Calculated properties

RPBE gives a freestanding sheet of orthorhombic GeSe (3 monolayers) a calculated minimum direct band gap of 0.951 eV. As measured, GeSe (Pnma) has a smallest direct gap of 1.52 eV (nanostructure, 4 layers, diffuse reflectance).